Simulation summary

[DFT-r2SCAN] β-MoB [Cmcm], +3.6% biaxial strain in the (100) plane: unit cell dimension a = 3.076 Å, unit-cell edge length b = 8.802 Å, lattice constant c = 3.194 Å, theoretical density = 8.201 g/cm3, average distance from each atom to its closest neighbor = 2.120 Å, minimum first-shell coordination distance d_min of Mo = 2.340 Å; vs observed: MoB (Cmcm): a = 3.142, b = 8.496, c = 3.072 Å (on the paper's own axes); unstrained MoB (β, Cmcm): density = 8.4 g/cm³
[DFT-r2SCAN] Ca2Ag2SeTeF2 [P4mm]: unit cell dimension a = 4.071 Å, lattice constant c = 9.451 Å, theoretical density = 5.731 g/cm3, average distance from each atom to its closest neighbor = 2.596 Å